Ta in Im-3m by r2SCAN → cell volume per atom 18.1 Å3/atom; vs experimental value: volume 18.06 Å³/atom (diffraction)
TiOs2Si in Fm-3m by SCAN → cell volume per atom 13.3 Å3/atom
Ga5P3Sb2 in Imm2 by r2SCAN → cell volume per atom 23.4 Å3/atom
Ce2SO3 in Pn-3m by SevenNet-0 (machine-learned potential) → cell volume per atom 16.0 Å3/atom
LaAuGa2 in Cmcm by vdW-DF2 → cell volume per atom 24.2 Å3/atom
Ta2WMo2S10 in Cm by rVV10 → cell volume per atom 19.0 Å3/atom
Hf2WGa3 in R-3m by r2SCAN → cell volume per atom 17.0 Å3/atom
LaScZn8Ga4 in C2/m by r2SCAN → cell volume per atom 17.1 Å3/atom
Au5Cu4Ge in P4/mmm by PBEsol → cell volume per atom 14.9 Å3/atom
Cd2GeSiP4 in I-4 by BEEF-vdW → cell volume per atom 22.6 Å3/atom
Ru2Si in C2/m by PBEsol → cell volume per atom 12.8 Å3/atom
Cu3Ag4AuAl in Cm by r2SCAN → cell volume per atom 15.1 Å3/atom